Calculated properties

compound; symmetry; functional; volume [Å³/atom]; expt.
eitelite Na2Mg(CO3)2; -; MS2; 10.3; volume = 10.52 Å³/atom (diffraction)
monoclinic digallium trisulfide; No. 9; r²SCANh; 21.9; volume = 21.34 Å³/atom (294 K, diffraction)
aluminum chloride oxide; No. 59; r²SCAN0; 15.2; volume = 16.71 Å³/atom (diffraction)
KEuPSe4; No. 11; PBE0; 31.0; volume = 29.30 Å³/atom (173 K, diffraction)
ilmenite iron titanium trioxide; No. 148; optB88-vdW; 10.4; volume = 10.53 Å³/atom (diffraction)
hexagonal WC; P-6m2; PET-OMATPES (a learned potential that was trained on r²SCAN), at its own relaxed structure and not DFT's; 10.5; volume = 10.38 Å³/atom (300 K, diffraction)
γ-InSe; R3m; PET-MAD (a learned potential that was trained on r²SCAN), at its own relaxed structure and not DFT's; 30.2; -
hexagonal chromium(I) hydride; -; vdW-DF-cx; 6.5; -
InAlP2; No. 122; PBE+D3; 22.7; -
AuCu3-type LuPd3; -; PBE; 17.1; volume = 16.35 Å³/atom (diffraction)
baryte (barium sulphate); -; PBEsol; 14.2; volume = 14.45 Å³/atom (diffraction)
europous oxide; No. 225; revPBE+D3; 15.8; volume = 17.01 Å³/atom (diffraction)